DFT (r2SCAN) gives sodium europium molybdate in C2/m a ρ of 4.10 g/cc, a decomposition energy (negative if stable) of 71 meV per atom and an E<sub>coh</sub> of 5.51 eV/atom.
DFT (LDA) gives Li4Pd in I4/m (compare: elements) a LDA equilibrium volume of 14.16 Å³ per atom and a formation energy in the local density approximation of -0.236 eV/atom.
DFT (r2SCAN) predicts that the titanium aluminum germanide TiAlGe in Cmcm has an average volume per atom of 15.7 Å³ per atom.
hybrid DFT (HSE06) predicts that hilgardite-type Pb<sub>2</sub>B<sub>5</sub>O<sub>9</sub>I has a theoretical band gap of 4.15 eV.
PBE0 gives potassium hexafluoroantimonate(V) in F-43m a magnetization M of 0.00 Bohr magnetons per atom.
hybrid DFT (HSE06) predicts that layered perovskite Rb<sub>2</sub>MgF<sub>4</sub> has a magnetization M of 0.00 Bohr magnetons per atom.
DFT-PBE predicts that samarium monotelluride in Fm-3m has a ρ of 7.46 g/cc and a D(E<sub>F</sub>) of 0.59 per eV per atom. In experiments on it, the density is 6.4391 g/cm³ (NaCl type, powder, 300 K, X-ray diffraction).
DFT (r2SCAN) gives the cesium iron gold fluoride Cs<sub>2</sub>FeAuF<sub>6</sub> in Fm-3m an average volume per atom of 17.6 Å³ per atom.
DFT-PBE predicts that intermetallic BaCaPb in Pnma has a theoretical smallest direct band-gap energy E<sub>g</sub>,dir of 0.25 eV.
hybrid DFT (HSE06) gives La1 Na1 O6 Re1 Ti1 in P2<sub>1</sub> a magnetization M of 0.00 Bohr magnetons per atom.
r²SCAN+rVV10 predicts that O1 P1 Te2 U2 in I4/mmm has an average volume per atom of 22.3 Å³ per atom.
DFT-PBE gives Li2Os3B2 in Pbam a magnetization M of 0.00 Bohr magnetons per atom.
DFT-PBE predicts that RbAlF4 in P-4 has an average volume per atom of 19.4 Å³ per atom. Measurements on RbAlF4 (P4/mbm) find a volume of 13.74 Å³/atom (diffraction).
hybrid DFT (HSE06) gives I1 Na1 O2 Tl4 in I4/mcm a theoretical band gap of 1.20 eV.
DFT (r2SCAN) predicts that the potassium silver indium fluoride K<sub>2</sub>AgInF<sub>6</sub> in R-3 has an average volume per atom of 16.6 Å³ per atom.
DFT-PBE predicts that Cu1 K1 Po1 in P6<sub>3</sub>/mmc has a ΔE<sub>f</sub> of -0.42 eV/atom.
r²SCAN+U predicts that Al2 Fe3 O12 Si3 in Cc has an average volume per atom of 9.6 Å³ per atom. Experiment gives Al2 Fe3 O12 Si3 (Ia-3d) a volume of 9.54 Å³/atom (100 K, diffraction).
HSE06+D3 gives Bi5 I1 O7 in C2/m a ΔE<sub>f</sub> of -1.15 eV/atom.
r²SCAN+rVV10 gives zavaritskite (BiOF) in P4/nmm a ρ of 9.45 g/cc, a decomposition energy (negative if stable) of -33 meV per atom and an E<sub>coh</sub> of 4.11 eV/atom. Experimentally, it has a density of 9.21 g/cm³ (zavaritskite, from X-ray cell).
a study of an altermagnet's splitting in HSE06 (with r²SCAN's k-mesh correction) gives the copper thorium oxide Cu<sub>2</sub>ThO<sub>4</sub> in I4<sub>1</sub>/a a mean AM spin splitting at the HSE06 level of 0.055 eV.
DFT-PBE gives the rubidium sodium cobalt oxide RbNa<sub>7</sub>Co<sub>2</sub>O<sub>6</sub> in C2/m a ΔE<sub>f</sub> of -1.19 eV/atom.
r²SCAN+rVV10 gives B1 P1 S2 W1 in P-3m1 a ρ of 6.11 g/cc and an E<sub>coh</sub> of 5.44 eV/atom.
HSEsol predicts that NaSnP in P63mc has a theoretical smallest direct band-gap energy E<sub>g</sub>,dir of 1.89 eV, a ρ of 3.83 g/cc and a decomposition energy (negative if stable) of -45 meV per atom.
hybrid DFT (HSE06) predicts that RbLi4AlO4 in C2221 has a theoretical band gap of 6.02 eV.
DFT (r2SCAN) predicts that intermetallic SrCa in Fd-3m has a magnetization M of 0.20 Bohr magnetons per atom.
r²SCAN+U predicts that cobalt monoxide in P4<sub>2</sub>/mmc has a ρ of 5.33 g/cc and a decomposition energy (negative if stable) of 206 meV per atom. Measurements on CoO (cubic, Fm-3m) find a density of 6.43 g/cm³.
r²SCAN+rVV10 predicts that Eu2GaO4 in I4/mmm has a compression modulus of 170 GPa.
r²SCAN+rVV10 gives the thorium iridium carbide ThIrC<sub>6</sub> in P6/mmm a ρ of 8.61 g/cc, an E<sub>coh</sub> of 7.72 eV/atom and a D(E<sub>F</sub>) of 0.346 per eV per atom.
DFT (r2SCAN) gives the manganese cobalt palladium arsenide Mn<sub>3</sub>CoPd<sub>2</sub>As<sub>3</sub> in Amm2 a ρ of 8.01 g/cc, an E<sub>coh</sub> of 3.85 eV/atom and a D(E<sub>F</sub>) of 0.31 per eV per atom.
DFT (r2SCAN) gives MgZnS2 in I-42d an average volume per atom of 21.1 Å³ per atom.
DFT-PBE predicts that the copper beryllium sulfide Cu<sub>2</sub>Be<sub>3</sub>S<sub>5</sub> in I-4m2 has a ρ of 3.32 g/cc, a decomposition energy (negative if stable) of 32 meV per atom, an E<sub>coh</sub> of 4.05 eV/atom and a D(E<sub>F</sub>) of 0.39 per eV per atom.
r²SCAN+rVV10 gives the iron aluminum chloride FeAl<sub>2</sub>Cl<sub>8</sub> in C2/m a site magnetic moment (max.) of 3.55 Bohr magnetons, a magnetization of 0.00 T and an E(lowest non-FM order) − E(FM) of -0.9 meV per magnetic atom.